| formula | space group | system | functional | remark | result | measured |
|---|---|---|---|---|---|---|
| WMoSi4 | - | (100) film, about 8 Å thick ({001} on the underlying tetragonal axes), with As for the outermost Si | AM05 | - | DOS within ~0.2 eV of EF 0.704 states/eV per atom | - |
| diamond cubic Si | Fd3̄m | - | vdW-DF-cx | - | mean atomic volume 20.7 Å³ per atom | volume = 20.02 Å³/atom (diffraction) |
| Pt | Fm-3m | (110) surface, 9.7 Å film | r2SCAN+rVV10 | - | electron work function 5.29 eV | work function = 5.4 eV ((110) face) |
| hexagonal Co₂Al₅ | P6₃/mmc | neutral vacancy on the Al sublattice (next to 6 Al and 6 Co), cell size N_atoms = 28 | AM05 | - | DOS within ~0.4 eV of EF 0.432 states/eV per atom | - |
| trigonal Ga₂NP | P3m1 | - | GGA-PBE | - | unit-cell parameter a 3.554 Å; cell parameter along the c axis 5.902 Å | - |
| monoclinic SiO₂(100) surface | P2₁ | 4.4 Å slab | revTPSS | - | ionization potential 8.39 eV | SiO2 (amorphous): ionisation energy = 9.4 eV |
| monoclinic Sc₃AlIn₂N₆ | Cm | - | PET-MAD-S 1.6+D3(BJ) (machine-learned potential) | - | G_VRH 136.5 GPa; Young's modulus (Voigt–Reuss–Hill average) 336.1 GPa; highest Gamma-point phonon wavenumber of the calculated cell 708.2 cm-1; alloy formation enthalpy from the Cm parent compounds ScInN₂ and ScAlN₂ 36.47 meV atom⁻¹; Poisson's ratio νH in the Hill approximation 0.231; longitudinal sound velocity vl (polycrystalline) 8.110 km s⁻¹ | - |
| beta-Ge3N4 | P63/m | (0001) surface, 4.6 Å film | DFT-LDA | - | E_vac − E_CBM 5.84 eV | - |
| LuRu2Si2 | I4/mmm | - | GGA-PBE | - | DOS within ~0.4 eV of EF 0.481 states/eV per atom | - |
| orthorhombic NiCu₂(100) surface | Immm | 6.2 Å slab | r²SCAN | doubtful | DOS within ~0.2 eV of EF 0.600 states/eV per atom | - |
| breithauptite (NiSb) | P6₃/mmc | Sn substituting for Sb, sublattice concentration 1/16 | GGA-PBEsol | - | DOS within ~0.4 eV of EF 0.513 states/eV per atom | - |
| triclinic In₄Ga₂AsP₂Sb₃ | P1 | - | WC | doubtful: it includes the strain energy of another functional's geometry | formation energy -0.14 eV per atom | - |
| Cs2SnBr2I4 | Imm2 | (110) surface, 20.6 Å film | HSE06@PBE | - | ionization potential 6.42 eV | - |
| alpha-quartz GeO₂(0001) surface | - | 9.5 Å slab | PBE+D3(BJ) | - | E_vac − E_CBM 4.97 eV | - |
| trigonal Bi₂Se | P3̄m1 | neutral vacancy on the Se sublattice (6-fold site), Se-rich environment, 36 atoms per supercell | r²SCAN | - | E_form 0.59 eV | - |
| orthorhombic ordered Mg₀.₂₅Zn₀.₇₅O | Amm2 | neutral vacancy on the Zn sublattice (site 1 of 2), 32-atom cell, chemical potentials of the pure elements | r²SCAN | doubtful: it includes the strain energy of another functional's geometry | E_form 6.24 eV | - |